In the lab, RbC8 (Fddd) shows a = 4.94, c = 22.73 Å (KC8 type, on the paper's own axes). PBE+D3 predicts that RbC8 (space group Fddd) has an a-axis lattice constant of 4.961 Å, a lattice parameter b of 8.593 Å and a cell length c of 22.456 Å. In experiments on BeSiN2 (Pna21), a = 2.869, c = 4.668 Å (mean value; basic cell, superstructure ignored, on the paper's own axes). HSE06+D3 gives orthorhombic BeSiN2 (space group Pna21) an a-axis lattice constant of 4.926 Å, a lattice parameter b of 5.683 Å and a cell length c of 4.622 Å. B3LYP gives Ca2Ta2O7 (space group C2) an a-axis lattice constant of 12.817 Å, a lattice parameter b of 7.445 Å, a cell length c of 42.906 Å and a β angle of 95.72 °. In experiments on VNi3 (I4/mmm), a = 3.543, c = 7.221 Å. optB86b-vdW gives D022 VNi3 (space group I4/mmm) an a-axis lattice constant of 3.503 Å and a cell length c of 7.155 Å. When LiCoO2 (R-3m) is measured, a = 2.817, c = 14.045 Å (layered rhombohedral). vdW-DF3-opt2 predicts that O3-LiCoO2 has an a-axis lattice constant of 2.828 Å and a cell length c of 13.855 Å. When UB2 (P6/mmm) is measured, a = 3.136, c = 3.988 Å (AlB2 type). LDA predicts that AlB2-type UB2 has an a-axis lattice constant of 3.027 Å and a cell length c of 3.979 Å. Experimentally, PbTaSe2 (P-6m2) has a = 3.44, c = 9.35 Å (diffraction). HSEsol gives PbTaSe2 (space group P-6m2) an a-axis lattice constant of 3.413 Å and a cell length c of 9.320 Å. PBE predicts that Pr2Te4O11 (space group C2/c) has an a-axis lattice constant of 12.869 Å, a lattice parameter b of 5.342 Å, a cell length c of 16.783 Å and a β angle of 104.36 °. As measured, ScMn2 (P63/mmc) has a = 5.03, c = 8.19 Å (MgZn2 type (C14)). optB88-vdW predicts that ScMn2 Laves phase has an a-axis lattice constant of 4.850 Å and a cell length c of 8.122 Å. Experiment gives TlBiTe2 (R-3m) a = 4.526, c = 23.12 Å (X-ray diffraction). rev-vdW-DF2 predicts that TlBiTe2 (space group R-3m) has an a-axis lattice constant of 4.550 Å and a cell length c of 23.540 Å. Experimentally, CoI2 (P-3m1) has a = 3.968, c = 6.663 Å (CdI2 type). BLYP gives α-CoI2 (remark: it relaxed far from the starting structure) an a-axis lattice constant of 4.167 Å and a cell length c of 11.299 Å. Experiment gives TbB2 (P6/mmm) a = 3.29, c = 3.878 Å (AlB2 type). r2SCAN+rVV10 predicts that AlB2-type TbB2 has an a-axis lattice constant of 3.295 Å and a cell length c of 3.895 Å. As measured, Na2Mg(CO3)2 (R-3) has a = 4.946, c = 16.422 Å (diffraction). PBE gives Na2Mg(CO3)2 (space group R-3) an a-axis lattice constant of 4.992 Å and a cell length c of 16.669 Å. HSE06+D3 gives GaCl3 (space group C2/m) an a-axis lattice constant of 11.828 Å, a lattice parameter b of 6.819 Å, a cell length c of 6.956 Å and a β angle of 125.35 °. Experimentally, VPt3 (I4/mmm) has a = 3.86 Å (TiAl3 type (DO22)). PBEsol predicts that D022 VPt3 (space group I4/mmm) has an a-axis lattice constant of 3.842 Å and a cell length c of 7.812 Å. In the lab, Dy2O3 (Ia-3) shows a = 10.667 Å (cubic C-type (bixbyite)). AM05 predicts that Dy2O3 (space group Ia-3) has an a-axis lattice constant of 10.554 Å. Measurements on ErPO4 (I41/amd) find a = 6.863, c = 6.007 Å (zircon). BLYP gives xenotime ErPO4 an a-axis lattice constant of 6.969 Å and a cell length c of 6.070 Å. In experiments on BaEr2CuO5 (Pnma), a = 12.12, b = 5.613, c = 7.093 Å (diffraction, on the paper's own axes). PBE gives BaEr2CuO5 (space group Pnma) an a-axis lattice constant of 12.148 Å, a lattice parameter b of 5.658 Å and a cell length c of 7.173 Å. Experiment gives CaCO3 (R-3c) a = 4.99, c = 17.04 Å (calcite). RPBE predicts that calcite CaCO3 has an a-axis lattice constant of 5.097 Å and a cell length c of 17.704 Å. When Cs2HgSn3Se8 (P212121) is measured, a = 7.92, b = 12.666, c = 18.538 Å (293 K, diffraction, on the paper's own axes). r2SCAN0 gives Cs2HgSn3Se8 (space group P212121) an a-axis lattice constant of 8.030 Å, a lattice parameter b of 13.144 Å and a cell length c of 18.678 Å. In the lab, NaBF4 (Cmcm) shows a = 6.842, b = 6.272, c = 6.795 Å (293 K, synchrotron powder XRD, on the paper's own axes). r2SCAN gives ferruccite (NaBF4) (space group Cmcm) an a-axis lattice constant of 6.772 Å, a lattice parameter b of 6.082 Å and a cell length c of 6.770 Å. Measurements on Ag2PdO2 (Immm) find a = 3.008 Å (X-ray powder diffraction, on the paper's own axes). HSE06 gives Ag2PdO2 (space group Immm) an a-axis lattice constant of 3.021 Å, a lattice parameter b of 4.508 Å and a cell length c of 10.261 Å. In the lab, MnFe2O4 (Fd-3m) shows a = 8.499 Å (jacobsite, spinel, 298 K, X-ray diffraction). LAK predicts that spinel MnFe2O4 has an a-axis lattice constant of 8.560 Å. In the lab, HoN (Fm-3m) shows a = 4.877 Å (NaCl type). AM05 gives NaCl-type HoN an a-axis lattice constant of 4.820 Å.